Task: estimate the r2SCAN meta-GGA result for Li4NdTm3Se8 in R-3m.
Answer: in-plane electron effective mass m*$_{ab}$ 0.45 m₀ and m$_{e}$* along c 0.63 m₀

Task: estimate the r2SCAN meta-GGA result for recoil-free γ-ray resonance absorption by neptunium-237 in rubidium sodium neptunium fluoride (RbNaNpF$_{6}$) in P$\bar{3}$1c, No. 163.
Answer: Np isomer shift δ (vs. NpAl$_{2}$) -7 mm/s

Q: What does r²SCAN+rVV10 give for barium strontium palladium antimonide (Ba$_{2}$SrPd$_{4}$Sb$_{3}$) in P$\bar{4}$m2, No. 115?
A: The worst-axis ρ$_{0λ}$ is 51.7 ×10⁻¹⁶ Ω m².

Task: estimate the HSE06 hybrid DFT result for Fr$_{2}$AuOH in P2$_{1}$/m, No. 11.
Answer: calculated minimum direct energy gap 3.09 eV, calculated E$_{g}$ (with SOC) 2.67 eV and calculated lowest direct bandgap including spin-orbit interaction 3.01 eV

Task: estimate the r2SCAN meta-GGA result for V$_{3}$Br$_{7}$Cl in P3m1, No. 156.
Answer: average spin moment m$_{s}$ per V site including the moments it induces 2.33 Bohr magnetons

Q: What does r2SCAN meta-GGA give for Sc5Pd4Ge6 in Immm?
A: The color coordinate L* is 76, the CIE 1976 a* coordinate is 0.00, the b* is 2 and the CIE 1976 a,b chroma is 3.

Q: What does r2SCAN meta-GGA give for SrAg$_{4}$Ga$_{2}$ intermetallic in P4$_{2}$/mnm, No. 136?
A: The Sr 4d contribution to N(E$_{F}$) in states per eV per Sr atom is 0.46, the Ag 4d contribution to N(E$_{F}$) in states per eV per Ag atom is 0.061, the Ga 4s contribution to N(E$_{F}$) in states per eV per Ga atom is 0.054 and the Ga 4p contribution to N(E$_{F}$) in states per eV per Ga atom is 0.67.

Task: estimate the r2SCAN meta-GGA result for thallium zirconium fluoride (Tl$_{3}$ZrF$_{7}$) in R3m, No. 160.
Answer: average volume per atom 18.9 Å³ per atom

Q: What does r2SCAN meta-GGA give for PaOS in P4/nmm?
A: The abs(m$_{spin}$) on Pa (SOC) is 0.50 Bohr magnetons.

Task: estimate the r2SCAN meta-GGA result for barium gold aluminum silicide (Ba$_{2}$Au$_{6}$AlSi) in Immm, No. 71.
Answer: density of states at the Fermi energy including spin-orbit interaction 0.31 per eV per atom

Task: estimate the r2SCAN meta-GGA result for Ba$_{2}$Pd$_{3}$AuSn$_{4}$ intermetallic in P$\bar{4}$m2, No. 115.
Answer: density of states at the Fermi energy including spin-orbit interaction 0.50 per eV per atom

Q: What does r2SCAN meta-GGA give for barium silver germanide (Ba$_{3}$Ag$_{4}$Ge$_{4}$) in Immm, No. 71?
A: The NN Ge–Ge separation is 2.46 Å, the shortest Ag–Ge distance is 2.66 Å and the shortest Ba–Ag distance is 3.48 Å.

Q: What does r2SCAN meta-GGA give for hafnium zirconium niobium oxide (Hf$_{2}$ZrNbO) in P4/mmm, No. 123?
A: The average Bader volume of Hf is 17.9 Å^3, the average Bader volume of Zr is 16.6 Å^3, the average Bader volume of Nb is 26.2 Å^3 and the average Bader volume of O is 9.8 Å^3.

Q: What does r2SCAN meta-GGA give for Ce$_{5}$Ge$_{3}$C in Pm, No. 6?
A: The average volume per atom is 24.0 Å³ per atom.

Task: estimate the r²SCAN+rVV10 result for bismuth gallium selenide (BiGaSe$_{3}$) in Ama2, No. 40.
Answer: Bi 6s PDOS per atom integrated over occupied states 2.0, barycentre of the filled part of the Bi 6s band referenced to the valence band edge E$_{v}$ -10.01 eV, Bi 6p PDOS per atom integrated over occupied states 2.3, Ga 4s PDOS per atom integrated over occupied states 1.1, barycentre of the filled part of the Ga 4s band referenced to the valence band edge E$_{v}$ -7.05 eV and Ga 4p PDOS per atom integrated over occupied states 1.7

Q: What does r²SCAN+rVV10 give for C$_{6}$H$_{14}$N$_{2}$O$_{10}$ in P$\bar{1}$, No. 2?
A: The average volume per atom is 8.1 Å³ per atom.
Measurements on it find a volume of 8.50 Å³/atom (93 K, diffraction).